C10H5F4MnO2 (P-1): calculated and measured properties

### Volume
| source | value | notes |
|---|---|---|
| r²SCAN+rVV10 | 10.58 Å³/atom | calculated |
| experiment | 12.01 Å³/atom | 293 K, diffraction |